Crystal & Symmetry & System & Functional & Result & lab value \\
\hline
ThO2 & No. 62 & - & r²SCAN & lowest optical phonon at the zone centre (negative if imaginary) 60.44 cm⁻¹; mean electronic relative permittivity 5.000; long-wavelength refractive index (mean over directions) 2.236 & ThO2 (Fm-3m): electronic permittivity 4.7 (295 K, infrared ellipsometry), refractive index 2.17 (at 589 nm) \\
TiNbAl6 & No. 12 & -3.6% biaxial strain in (100), no Poisson relaxation & GGA-PBEsol & density of states within about 0.2 eV of the Fermi level 0.285 states/eV per atom; energy relative to the unstrained cell 46.10 meV/atom; mean in-plane stress, positive in tension -14.07 GPa & - \\